First-principles data

Crystal, Symmetry, Case, Method, Remark, Result, measured
Al2W2O7, C2/m, -, DFT-r2SCAN, -, crystallographic density Dx 7.285 g cm⁻³; mean distance to the closest neighbouring atom 1.788 angstrom; lattice parameter a 7.009 angstrom; lattice parameter β (conventional cell) 103.6 deg, -
Ru2BC3, Fmm2, -, SCAN+rVV10, doubtful: it includes the strain energy of another functional's geometry, formation energy from the elements 0.39 eV atom⁻¹, -
In3BP3As, Amm2, -, mBJ, -, CBM effective mass 0.13 m0, -
AgAlS2, R3m, -, DFT-PBEsol, doubtful, CBM effective mass 0.18 m0, -
Hf2OCl5, I4/mmm, -, DFT-PBEsol, -, volume per atom 26.9 Å³ per atom, -
Pt5Au, Cmmm, -, DFT-PBEsol, -, power reflection coefficient at 589 nm 75.61 %; index of refraction at 589 nm 1.980; imaginary refractive index (589 nm) 4.857; index of refraction at 193 nm 1.624; imaginary refractive index (193 nm) 1.263, -
cesium bismuth telluride (CsBi4Te6), C2/m, biaxially strained by +2% in the (100) plane, DFT-PBEsol, -, volume per atom 37.2 Å³ per atom, "unstrained CsBi4Te6 (C2/m): volume 36.49 Å³/atom (293 K, diffraction)"
SrBi2O6, P-31m, 2.5 GPa, MS-PBEl, -, computed minimum vertical band gap 1.781 eV, -
CdCN2, P63/mmc, -, DFT-r2SCAN, -, crystallographic density Dx 4.753 g cm⁻³; mean distance to the closest neighbouring atom 1.518 angstrom; lattice parameter a 3.554 angstrom; unit cell dimension c 9.734 angstrom; ⟨d⟩ from the Cd site to its 6 NNs 2.379 angstrom, -
Cu3Au-type TiPt3, -, "+1% strain along the [001] axis, no transverse cell relaxation", PET-OMAD-S (machine-learned potential), -, energy difference ΔE with respect to the unstrained lattice 1.669 meV atom⁻¹; uniaxial tensile stress (negative in compression) 3.568 GPa, -
NiAg, Pmma, -, DFT-PBEsol, -, formation energy from the elements 0.28 eV atom⁻¹, -
PZT 50/50 (Pb2ZrTiO6), Pmm2, biaxially strained by -0.75% in the (001) plane, r²SCAN+rVV10, doubtful, CBM effective mass 1.12 m0, -
K2FeRuO6, R3m, -, DFT-r2SCAN, -, density of electronic states g(E) within roughly 0.2 eV on either side of the Fermi level 0.161 states/eV per atom; DOS spin polarization near EF 14.90 %; highest spin magnetic moment among all atomic sites 1.707 μ_B, -
lead bromide (PbBr2), Pnma, in the PbCl2 lattice, DFT-r2SCAN, -, computed minimum vertical band gap 3.616 eV, -
Ti3Te4, C2/m, -, PET-OMat-S (machine-learned potential), -, formation energy from the elements -0.73 eV atom⁻¹, -
LaCuOSe, P4/nmm, -, DFT-PBEsol, -, hole effective mass mh* harmonically averaged over directions 0.536 m0, "LaCuOSe (P4/nmm): hole mass 1.6 m_e (1.7e+21 carriers per cm³, 298 K, Mg-doped, degenerate p-type, epitaxial film, free-carrier absorption)"
InGa3PAs3, Pmm2, in the InGa3PSb3 lattice, DFT-r2SCAN, -, mean distance to the closest neighbouring atom 2.589 angstrom; ⟨d⟩ from the As site to its 4 NNs 2.652 angstrom, -
ScBiS3, P-1, -, DFT-r2SCAN, -, formation energy from the elements -1.27 eV atom⁻¹, -
villiaumite (sodium fluoride), -, biaxially strained by +1.6% in the (001) plane, TASK, -, computed minimum vertical band gap 10.21 eV, unstrained NaF (Fm-3m): band gap 11.5 eV
Rh2CoAs, I4/mmm, -, WC, -, magnetic moment per atom 0.51 μB per atom, -
LaZn, Pm-3m, -, DFT-PBEsol, -, density of electronic states g(E) within roughly 0.2 eV on either side of the Fermi level 1.013 states/eV per atom; Fermi-surface average of vF 4.253 10⁵ m/s, -
GeIBr2, C2/m, at 2 GPa, HSE06+D3, -, maximum distance from Ge to its first-shell neighbors 2.475 angstrom; volumetric strain -19.99 %, -
Co4RhNi, P-6m2, -, DFT-PBEsol, -, C44 99.00 GPa; ν_VRH 0.291; polycrystalline longitudinal sound velocity 6.333 km/s; shear sound speed (polycrystalline) 3.437 km/s; Debye characteristic temperature from elastic data 511.6 K, -
Nb2Sn3Ge, Fdd2, -, r²SCAN+rVV10, doubtful: it includes the strain energy of another functional's geometry, formation energy from the elements -0.13 eV atom⁻¹, -
CuAsSe, Pbcn, -, DFT-HSE06, -, computed bandgap energy 0.63 eV, -
SrCaCo4N4, I422, -, DFT-PBEsol, -, formation energy from the elements -0.43 eV atom⁻¹, -
zinc polonide (ZnPo), F-43m, -, DFT-r2SCAN, -, lattice parameter a 6.326 angstrom; crystallographic density Dx 7.199 g cm⁻³; mean distance to the closest neighbouring atom 2.739 angstrom; min. NN distance for Zn 2.739 angstrom, "a = 6.309 Å (X-ray powder diffraction), density 7.2 g/cm³ (sphalerite)"
ThRhAs, P4/nmm, -, DFT-HSE06, -, computed bandgap energy 0.00 eV, -
CoPt6Pd5, Cmmm, -, DFT-PBEsol, -, volume per atom 14.5 Å³ per atom, -
indium fluoride (InF3), R-3c, biaxially strained by +1.5% in the (0001) plane, PET-OMat-S (machine-learned potential), -, energy difference ΔE with respect to the unstrained lattice 0.387 meV atom⁻¹; average in-plane stress (tensile positive) 0.248 GPa, -
Fe2NiB2, P4/mbm, -, DFT-r2SCAN, doubtful; without LO-TO splitting, highest optical phonon frequency at Γ 746 1/cm, -
C4H4Cl2, P-1, -, HSE06+D3, -, crystallographic density Dx 1.470 g cm⁻³; mean distance to the closest neighbouring atom 1.209 angstrom; lattice parameter a 4.221 angstrom; b-axis length 5.563 angstrom; unit cell dimension c 11.91 angstrom; d_avg (Cl site to first-shell neighbours) 1.710 angstrom, -